Computed values

[rSCAN] Hf8N5 (P-4m2), +3.6% uniaxial strain along [001]: calculated band gap = 0.00 eV
[DFT-LDA] MgCdZn8Se10 (P3m1), +1.5% biaxial strain parallel to (10-10): calculated band gap = 0.57 eV
[HSE06@PBE] GeSe, sheet, +1.6% biaxial strain in its plane: calculated band gap = 1.41 eV
[DFT (PBE)] Ba2WO5 (Pnma), in the Sr2WO5 lattice: calculated band gap = 2.86 eV [observed: unstrained Ba2WO5 (Pnma): band gap 3.9 eV (powder, UV-vis diffuse reflectance)]
[GLLB-SC] ScNbN2O (Cmmm), uniaxially strained by +2% along [010]: calculated band gap = 2.65 eV
[r2SCAN meta-GGA] TaNb2W3 (C2/m): calculated band gap = 0.00 eV
[GW (G₀W₀@LDA)] WMoS4 (P-6m2), +3% biaxial strain parallel to (0001): calculated band gap = 0.94 eV [observed: unstrained WMoS4 (alloy, P63/mmc): band gap 1.4 eV (photoluminescence at ambient conditions)]
[DFT-LDA] SrPbP (P-6m2), under an applied pressure of 4 GPa: calculated band gap = 0.00 eV
[DFT (PBE)] HfZr2TiN4 (Pmm2), +2% biaxial strain in (001), no Poisson relaxation: calculated band gap = 0.00 eV
[AM05] CdZnO2 (R3m): calculated band gap = 0.00 eV
[r2SCAN meta-GGA] HfGe2SiO8 (Pm), in the HfSn2SiO8 lattice: calculated band gap = 1.39 eV
[HSE06 hybrid DFT] Al4P2AsSb (Pmm2), -2% biaxial strain parallel to (010): calculated band gap = 0.95 eV
[HSE06@PBE] CdCl2 (R-3m), +2% biaxial strain parallel to (0001): calculated band gap = 4.55 eV [observed: unstrained CdCl2 (R-3m): band gap 6.4 eV (single crystal, near-normal-incidence reflectance)]
[DFT (PBE)] Cr3P (I-4) (remark: doubtful): calculated band gap = 0.00 eV
[r2SCAN meta-GGA] As3AlB2N6 (Cm), in the Ga3AlB2N6 lattice: calculated band gap = 1.17 eV
[HSE06+SOC] 1T-PtSe2 (P-3m1): calculated band gap = 0.00 eV [observed: PtSe2 (1T, P-3m1): band gap 0.62 eV (film, bilayer, scanning tunneling spectroscopy)]
[r2SCAN meta-GGA] In2GaAlN4 (P3m1): calculated band gap = 1.01 eV
[HSE06@PBE] GaAlAsSb (P3m1), in the GaAlPSb lattice: calculated band gap = 1.15 eV
[SCAN] K2TlSbBr6 (Fm-3m): calculated band gap = 0.94 eV
[DFT (PBEsol)] ZrNbRu2Si2 (Pm), +2% uniaxial strain along [100]: calculated band gap = 0.00 eV
[vdW-DF] InGaSe2 (I222): calculated band gap = 0.52 eV
[HSEsol] PbSe (F-43m): calculated band gap = 0.93 eV [observed: PbSe (phase not stated): band gap 0.26 eV (300 K, thermal band gap)]
[DFT (PBEsol)] Zn2NCl (P-4m2): calculated band gap = 0.23 eV [observed: Zn2NCl (Pna21): band gap 3.21 eV]
[HSE06 hybrid DFT] ZrSi5C6 (P3m1): calculated band gap = 1.57 eV
[DFT (PBE)] Ta2MoSe8 (Cmmm): calculated band gap = 0.00 eV
[DFT (PBEsol)] BaPbTi2O6 (I4mm): calculated band gap = 1.88 eV
[DFT (PBE)] Ba2ZrTiO6 (P4/mmm), +1.5% biaxial strain parallel to (001): calculated band gap = 2.15 eV [observed: unstrained Ba2ZrTiO6 (alloy, Pm-3m): band gap 3.3 eV (diffuse reflectance)]
[HSE06 hybrid DFT] Sc2As2SeS3Te2, isolated sheet: calculated band gap = 1.65 eV
[GLLB-SC] Al4AsP3 (P-43m): calculated band gap = 2.34 eV
[PBE0@PBE] InGaB2N4 (Amm2): calculated band gap = 3.80 eV
[SCAN] TiSi2O6 (C222): calculated band gap = 4.71 eV
[HSE06@PBE] Zr2N2O (I4/mmm): calculated band gap = 2.87 eV